DFT results

Heusler Ru2MnSi [Fm-3m] was studied in SCAN, where its atomic volume equals 13 Å3/atom.
Within HSEsol, (NH4)6Sb4(SO4)3F12 [P3] is found to have a formation energy of -1.3 eV per atom.
Within r2SCAN+rVV10, sodium metaborate [R-3c] is found to have a cohesive energy of 5.75 eV per atom.
RbCuZrS3 [Cmcm] was studied in AM05, where its calculated smallest valence-to-conduction band separation at the same k-point equals 0.55 eV. As measured, it has a band gap of 1.44 eV (diffuse reflectance).
Within vdW-DF2, Cs2TlAgBr6 [Fm-3m] is found to have an atomic volume of 39 Å3/atom.
NiSO4·H2O [C2/c] was studied in B3LYP, where its formation energy equals -1.3 eV per atom.
cadmium(II) chloride [R-3m] was studied in GGA-PBEsol, where its atomic volume equals 26 Å3/atom. As measured, it has a volume of 24.94 Å³/atom (diffraction).
Within SCAN, rock salt zirconium monocarbide is found to have a lattice parameter a of 4.709 Å. When ZrC (Fm-3m) is measured, a = 4.696 Å (cubic, 298 K).
Within RPBE, LiMgVO4 [Cmcm] is found to have an atomic volume of 12 Å3/atom. When it is measured, the volume is 10.80 Å³/atom (293 K, diffraction).
osmium(VIII) oxide [C2/c] was studied in HSE06, corrected for spin-orbit coupling, where its calculated electronic band gap equals 5.1 eV.
potassium metaborate [R-3c] was studied in GGA-PBEsol, where its formation energy equals -2.3 eV per atom. Experimentally, it has a formation enthalpy of -994.96 kJ/mol, or -2.578 eV/atom (298 K).
Within GGA-PBEsol, α-Zr [P63/mmc] is found to have a lattice parameter a of 3.184 Å and a lattice parameter c of 5.116 Å. Experiment gives it a = 3.23, c = 5.14 Å (α).
Within HISS, rhombohedral bismuth(III) telluride (on the r2SCAN+rVV10 structure) is found to have a calculated electronic band gap of 1.0 eV. In experiments on it, the band gap is 0.13 eV (298 K).
Within GGA-PBE, rubidium tetrachloroaurate [C2/c] is found to have a lattice parameter a of 12.720 Å, a lattice parameter b of 6.059 Å, a lattice parameter c of 10.436 Å and a ∠(a, c) of 102.00 °. Measurements on RbAuCl4 (C2/c) find b = 5.902 Å (crystal structure determination, on the paper's own axes).
Within vdW-DF2, BaV6O11 [P63/mmc] is found to have an atomic volume of 11 Å3/atom.
kagome-staircase nickel orthovanadate was studied in r²SCAN, where its K_0 equals 146 GPa. When it is measured, the bulk modulus is 139 GPa (orthorhombic kagome staircase, 298 K, third-order Birch-Murnaghan fit, synchrotron X-ray diffraction).
spinel zinc chromite (on the r2SCAN+U structure) was studied in r2SCANh, where its calculated smallest valence-to-conduction band separation at the same k-point equals 4.02 eV.
Within r2SCAN+U, green phase Y211 is found to have an atomic volume of 14 Å3/atom. When BaY2CuO5 (Pnma) is measured, the volume is 13.67 Å³/atom (diffraction).
Mn2Al3Si3O11(OH)3 [P21/m] was studied in r2SCAN+rVV10, where its spin contribution to the Mn magnetic moment equals 4.23 Bohr magnetons.
Zn3In2S6 [P3m1] was studied in SCAN, where its formation energy equals -0.8 eV per atom.
Nowotny chimney-ladder Mn15Si26 was studied in B3LYP, where its spin contribution to the Mn magnetic moment equals 2.77 Bohr magnetons.
Within GGA-PBEsol, cubic scandium(III) oxide is found to have an elastic stiffness constant C33 of 280 GPa, an elastic stiffness constant C44 of 89.0 GPa and an elastic stiffness constant C66 of 89.0 GPa.
hcp technetium was studied in PBE0, where its K_0 equals 345 GPa. Experimentally, it has a bulk modulus of 278 GPa (hcp, polycrystal, 298 K).
Within r²SCAN, paramelaconite (Cu4O3) is found to have an atomic volume of 12 Å3/atom. As measured, it has a volume of 12.09 Å³/atom (diffraction).
BaSn2S5 [Pccn] (on the r2SCAN+rVV10 structure) was studied in B3LYP, where its calculated electronic band gap equals 2.8 eV. Measurements on BaSn2S5 (orthorhombic) find a band gap of 2.35 eV (single crystal, approximate value).
WCl6 [R-3] was studied in r²SCAN, where its lattice parameter a equals 6.250 Å and its lattice parameter c equals 17.104 Å. As measured, it has a = 6.088, c = 16.68 Å (α).
Within RPBE, cubic perovskite potassium manganese trifluoride [Pm-3m] is found to have an elastic stiffness constant C33 of 83.4 GPa, an elastic stiffness constant C44 of 23.3 GPa and an elastic stiffness constant C66 of 23.3 GPa. In the lab, it shows a C44 of 27.27 GPa (perovskite, 293 K, sound velocity).
CsGeB3O7 [Pna21] (on the r2SCAN structure) was studied in DD-r2SCANH with spin-orbit coupling, where its calculated smallest valence-to-conduction band separation at the same k-point equals 9.24 eV. In the lab, CsGeB3O7 (Pna21) shows a band gap of 5.76 eV.
Within HSE06, KF [Fm-3m] is found to have a static relative permittivity of 6. Experiment gives it a static permittivity of 5.5 (NaCl type, infrared reflectivity oscillator fit).
AgGaTe2 [I-42d] was studied in BLYP, where its atomic volume equals 34 Å3/atom. Measurements on it find a volume of 29.51 Å³/atom (diffraction).
Within r2SCANh, filled skutterudite PrRu4P12 is found to have a K_0 of 182 GPa. Experimentally, it has a bulk modulus of 207 GPa (filled skutterudite).
Within revTPSS, La3CuGeSe7 [P63] is found to have an atomic volume of 26 Å3/atom. When it is measured, the volume is 25.46 Å³/atom (diffraction).